DFT results

GeBi$_2$Te$_4$, ultrathin sheet, in-plane strain ε$_{xx}$ = ε$_{yy}$ = +3% / WC (remark: doubtful) / workfunction: 4.9 eV
alpha-MoGe$_2$ / PET-MAD-S 1.6 (machine-learned potential) / V/N: 16 Å³/atom; vs experiment: volume 15.65 Å³/atom (diffraction)
TaRu2Al (P4/mmm), (110) surface, 4.4 Å film / PBE / workfunction: 4.6 eV
1H-CaAlSi (P-6m2), Ge substituting for Si, 1 in 8 / r2SCAN / average DOS within approximately ±0.4 eV of the Fermi level: 0.324 states/eV per atom
InGaSe2 (P3m1), sheet, 3 layers / PBE0@PBE (remark: doubtful) / E$_{vac}$ − E$_{CBM}$: 3.9 eV
SnPtS4 (P2/m), under -2.25% of biaxial strain in the (001) plane ({10-10} on the underlying hexagonal axes) / rev-vdW-DF2 / calculated largest eigenvalue gap in the neighborhood of the Fermi level: 0.487 eV / calculated energy of the lowest unoccupied state relative to the highest occupied state: 0.487 eV
Sr$_3$P$_4$(010) (Fdd2), 12.9 Å thick / r2SCAN / ionization potential (IP): 3.3 eV
Ga$_2$Te$_2$ClI (P2/m), ultrathin sheet, 4L / LDA / E$_{vac}$ − E$_{CBM}$: 4.4 eV
SnGe7Si4 (P3m1) / LDA / Voigt–Reuss–Hill shear modulus: 46.22 GPa / Hill-averaged Young's modulus: 114.6 GPa / elastic stiffness coefficient c$_{11}$: 137.7 GPa / elastic stiffness coefficient c$_{12}$: 43.70 GPa / elastic stiffness coefficient c$_{13}$: 32.38 GPa
ordered PdGe$_{0.5}$Si$_{0.5}$(010) (Pmc2$_1$), 12.5 Å thick / PBE / average nearest-neighbor distance: 2.462 angstrom / slab thickness between the outermost nuclei: 11.30 angstrom / minimum nearest-neighbour distance: 2.380 angstrom
Ga2Al3P3As2 (Cm) / PBEsol / min. optical phonon freq. at Γ (imag. as negative): 76.18 cm⁻¹
ordered In$_{0.5}$Ga$_{0.5}$As (Pm), neutral interstitial Ga ($\mathrm{Ga_{i}}$), 32-atom cell, μ$_i$ = μ$_i$(pure element) / PBEsol / ΔE$_f$: 1.5 eV
B1 CaO(001), 7.2 Å thick / rigid-ion Morse (force field) / surface energy σ: 0.8 J m-2; vs experiment: CaO (Fm-3m): mean surface energy 1.37 J/m² (296 K, surface enthalpy from heat of dissolution of powder, heat of solution calorimetry)
Hf$_2$Ta$_3$ (C2/m) / PET-OMAD-S (machine-learned potential) / V/N: 19 Å³/atom
Ga3AlAs4 (R3m), (11-20) surface, 4.0 Å film / r2SCAN / ionization potential (IP): 5.6 eV
ordered AlP$_{0.75}$As$_{0.25}$(11$\bar{2}$0) (R3m), 9.8 Å thick / PBE / calculated band gap E$_g$: 0.9 eV
ordered In$_{0.5}$Ga$_{0.5}$N (P3m1), neutral N vacancy ($\mathrm{V_{N}}$) (site 1 of 6), supercell size: 36 atoms / PBEsol / average nearest-neighbor outward relaxation at the defect site: -0.096 angstrom / maximum host-atom displacement: 0.161 angstrom
ScNbCo$_2$Sb$_2$ (R3m), Ti dopant on a Sc site ($\mathrm{Ti_{Sc}}$), site fraction 1/4 / LDA / ΔE$_{sub}$: 1.1 eV
HfWO4 (P4/mmm), (101) surface, 8.6 Å film / PBEsol / workfunction: 3.9 eV
B1 LaSb, neutral interstitial Sb ($\mathrm{Sb_{i}}$), supercell size: 32 atoms / r2SCAN (remark: doubtful) / average DOS within approximately ±0.4 eV of the Fermi level: 0.321 states/eV per atom
Sn3SSe5 (Cm), sheet, 1 layer / PET-OMAD-S+D3(BJ) (machine-learned potential) / formation energy from the elements: -0.3 eV per atom
LaPt$_2$Si$_2$ (I4/mmm), neutral interstitial Si ($\mathrm{Si_{i}}$), 25-atom cell, μ$_i$ = μ$_i$(pure element) / SevenNet-0 (machine-learned potential) / ΔE$_f$: 2.6 eV
In$_3$P$_2$As (P3m1), neutral As vacancy ($\mathrm{V_{As}}$), 24-atom cell, μ$_i$ = μ$_i$(pure element) / TPSS (remark: doubtful: it includes the strain energy of another functional's geometry) / ΔE$_f$: 2.2 eV
HfZrTa2Nb2V2C8 (R3m) / PBE (remark: doubtful: it includes the strain energy of another functional's geometry) / ZrTaNbVC$_4$–HfTaNbVC$_4$ mixing energy (R3m endmembers as reference): 0.104 meV per atom
NiAl4 (I4/m), (110) surface, 17.3 Å film / PBEsol / average nearest-neighbor distance: 2.531 angstrom / slab thickness between the outermost nuclei: 16.25 angstrom / minimum nearest-neighbour distance: 2.417 angstrom
GdZnSi(11$\bar{2}$0) (P$\bar{6}$m2), 8.2 Å thick / PBEsol / surface energy σ: 1.6 J m-2
Pb5SSe4 (C2/m), Ga substituting for Pb (site 1 of 3), 1 in 15 / MACE-MPA-0 (machine-learned potential) / ΔE$_{sub}$: 0.7 eV
3R-GaSe, ultrathin sheet, 2L / HSE06@PBE / E$_{vac}$ − E$_{CBM}$: 3.6 eV; vs experiment: GaSe (phase not stated): electron affinity 3.35 eV
CrCS(100) (Pmn2$_1$), 5.8 Å thick / PBEsol (remark: doubtful: the cells may differ in a second way, such as a distortion that only some of them made, so their differences needn't come from the stated change) / net magnetic moment μ: 0.3 μB/atom
beta-NaFeO2-type MgSiN$_2$, O dopant on a N site ($\mathrm{O_{N}}$) (site 1 of 2), site fraction 1/16 / PBE (remark: doubtful: it includes the strain energy of another functional's geometry) / ΔE$_{sub}$: 0.5 eV
Y$_3$InP$_2$N$_2$ (P4/mmm) / SevenNet-0 (machine-learned potential) / Voigt–Reuss–Hill shear modulus: 52.06 GPa / Hill-averaged Young's modulus: 134.4 GPa / highest Γ-point phonon frequency of the simulation cell: 367.1 cm⁻¹ / Poisson's ratio (Voigt–Reuss–Hill average): 0.291 / polycrystalline P-wave velocity: 5.888 km s⁻¹ / speed of sound (shear waves, polycrystal): 3.197 km s⁻¹
Mg$_6$SiSn$_2$ (Immm) / LAK (remark: doubtful: it includes the strain energy of another functional's geometry) / formation energy from the elements: -0.1 eV per atom